Q: What does PET-OMat-S (machine-learned potential) give for TaNi2Ga in No. 123?
A: The elastic stiffness c44 is 110.8 GPa, the polycrystalline Poisson's ratio ν (Hill average) is 0.339, the vL (polycrystal) is 4.811 km/s, the polycrystalline transverse sound velocity is 2.375 km/s and the elastic Debye temperature θD is 335.2 K.

Task: estimate the SevenNet-0 (machine-learned potential) result for SrLu2S2H4 in I4/mmm.
Answer: bulk elastic modulus 85 GPa

Q: What does LDA give for GaAlO3 in No. 8 (remark: doubtful: it includes the strain energy of another functional's geometry)?
A: The formation enthalpy is -2.7 eV per atom.

Q: What does r²SCAN give for V3In in No. 223 (at the lattice parameters of Ta3In)?
A: The magnetization M is 0.7 μ_B/atom.

Task: estimate the r²SCAN+D3(BJ) result for monoclinic indium germanate.
Answer: calculated minimum direct energy gap 2.806 eV
In experiments on it, the band gap is 4.43 eV.

Q: What does PBEsol give for Cs3RbCa4As2Sb2 in No. 107?
A: The average volume per atom is 38 Å3/atom.

Q: What does r²SCAN give for WC-type tantalum carbide in No. 187 (+1.12% shear, axes [11-20] and [1-100])?
A: The lowest ω_opt(Γ) (< 0 if imaginary) is 484.3 cm-1.

Task: estimate the HISS result for Mg5Se2Te3 in No. 119 (at the lattice parameters of Mg5S2Te3).
Answer: calculated minimum direct energy gap 3.769 eV

Q: What does PET-MAD-S 1.6+D3(BJ) (machine-learned potential) give for As2OSeS in No. 1 (ε_biax = -0.8% in the (010) plane)?
A: The lowest ω_opt(Γ) (< 0 if imaginary) is 41.91 cm-1.

Q: What does HSE06 give for HfNbRu2N4 in No. 156?
A: The near-Fermi-level density of states (DOS, window half-width ≈ 0.2 eV) is 0.320 states/eV per atom.

Q: What does PBEsol give for AlSb in P42/mnm?
A: The average volume per atom is 31 Å3/atom.
Experimentally, AlSb (F-43m) has a volume of 28.86 Å³/atom (diffraction).

Q: What does PBEsol give for Cu2Al2Te3Se in No. 5?
A: The me* is 0.12 m_0.

Q: What does PET-OMat-S+D3(BJ) (machine-learned potential) give for sulfur in No. 154 (+2.4% shear, axes [1-100] and [11-20])?
A: The strain energy per atom is 0.300 meV/atom and the shear stress component is 0.179 GPa.

Q: What does r²SCAN give for LaYCuZn in No. 99?
A: The crystal density is 6.328 g/cc, the mean nearest-neighbour distance is 3.049 Å, the cell parameter a is 3.577 Å, the lattice parameter c is 7.315 Å and the average of the 13 shortest interatomic distances from the Cu site is 3.254 Å.

Task: estimate the rev-vdW-DF2 result for Na2MgSbH in P4/mmm.
Answer: near-Fermi-level density of states (DOS, window half-width ≈ 0.2 eV) 0.154 states/eV per atom

Task: estimate the LDA result for Mg3NiO4 in No. 221 (uniaxial [110] strain of +1.5%).
Answer: magnetization M 0.0 μ_B/atom

Q: What does r²SCAN give for YAgO2 in No. 194?
A: The total (electronic + ionic) dielectric constant is 10.

Task: estimate the PBEsol result for FrK4Br5 in Immm.
Answer: cell parameter a 4.714 Å, unit-cell edge length b 6.819 Å, lattice parameter c 23.84 Å, crystal density 3.376 g/cc and mean nearest-neighbour distance 3.282 Å

Q: What does PBEsol give for Mg5ZnTe6 in No. 162?
A: The formation enthalpy is -0.7 eV per atom.

Task: estimate the LDA (VWN) result for HfPtPdCu in I-4m2 (+2.4% biaxial strain in the (001) plane).
Answer: near-Fermi-level density of states (DOS, window half-width ≈ 0.2 eV) 0.393 states/eV per atom and average Fermi velocity 5.311 10⁵ m/s

Q: What does HSE06 give for TiWInC in P-6m2?
A: The calculated energy gap is 0.0 eV.

Task: estimate the r²SCAN result for Ti4ZnInO2 in No. 187 (ε_biax = +1.2% in the (10-10) plane) (remark: without LO-TO splitting).
Answer: highest optical phonon frequency at Γ 472 cm-1

Task: estimate the PBEsol result for LiVN2 in No. 122.
Answer: elastic stiffness c13 73.33 GPa, elastic stiffness c33 153.8 GPa, elastic stiffness c44 62.71 GPa, polycrystalline Poisson's ratio ν (Hill average) 0.265, vL (polycrystal) 6.960 km/s and polycrystalline transverse sound velocity 3.935 km/s

Q: What does SevenNet-l3i5 (machine-learned potential) give for YMo2Si2C in No. 123?
A: The lowest ω_opt(Γ) (< 0 if imaginary) is 95.85 cm-1.